Computed values

r²SCAN run on L12 AgPt3 (Pm-3m), -3% uniaxial strain along [001] finished: volume = 15.6 Å³/atom [measured: unstrained AgPt3 (Pm-3m): volume = 14.83 Å³/atom (diffraction)]
GGA-PBEsol run on SnGeSeTe (Amm2) finished: formation energy = -0.24 eV/atom